Calculated properties

When O7Si2Ti2 (#12) is calculated with MACE-MPA-0 (machine-learned potential) (remark: without LO-TO splitting), the highest zone-center phonon is 1125 cm⁻¹. We ran MACE-MPA-0 (machine-learned potential) on Cl4Cu2Zn (#121) (remark: without LO-TO splitting) and found that its highest zone-center phonon is 263 cm⁻¹. We ran rVV10 on CO2 (#136) (under 0.5 GPa pressure) (remark: without LO-TO splitting) and found that its highest zone-center phonon is 2276 cm⁻¹. As measured, CO2 (alpha-CO2 (cubic), Pa-3) has a highest zone-centre phonon of 2344 cm⁻¹ (film, 65 K, infrared transmission spectroscopy). When Ag6Ge5In2Sn3Sr4 (#42) is calculated with PET-MAD-S 1.6 (machine-learned potential) (remark: without LO-TO splitting), the highest zone-center phonon is 215 cm⁻¹. We ran PBEsol on CuHf (#221) (remark: without LO-TO splitting) and found that its highest zone-center phonon is 148 cm⁻¹. When Sr2PbO4 (I4/mmm) is calculated with PBEsol (remark: without LO-TO splitting), the highest zone-center phonon is 632 cm⁻¹. We ran PET-OMat-S (machine-learned potential) on C2NSc6 (#12) (remark: without LO-TO splitting) and found that its highest zone-center phonon is 540 cm⁻¹. We ran PBEsol on BiCs2I6In (#148) (remark: without LO-TO splitting) and found that its highest zone-center phonon is 111 cm⁻¹. We ran SevenNet-l3i5 (machine-learned potential) on Co4FeSn5 (#123) (remark: without LO-TO splitting) and found that its highest zone-center phonon is 178 cm⁻¹. When Ag8Ni (#139) is calculated with MACE-MPA-0 (machine-learned potential) (remark: without LO-TO splitting), the highest zone-center phonon is 148 cm⁻¹. When CdHg4SeTe4 (#44) is calculated with Stillinger-Weber (force field) (remark: without LO-TO splitting), the highest zone-center phonon is 201 cm⁻¹. We ran HSE06 on CaNi2GeSi (P4/nmm) (remark: without LO-TO splitting) and found that its highest zone-center phonon is 335 cm⁻¹. When PdNiCuSn (Pmmm) is calculated with optB86b-vdW (remark: without LO-TO splitting), the highest zone-center phonon is 225 cm⁻¹. We ran SevenNet-0 (machine-learned potential) on BiSn3 (#122) (remark: without LO-TO splitting) and found that its highest zone-center phonon is 103 cm⁻¹. We ran CHGNet 0.3.0+D3(BJ) (machine-learned potential) on C6H16ClN (#159) (remark: without LO-TO splitting) and found that its highest zone-center phonon is 2961 cm⁻¹. We ran WC on CuSbSr2 (#225) (remark: without LO-TO splitting) and found that its highest zone-center phonon is 121 cm⁻¹.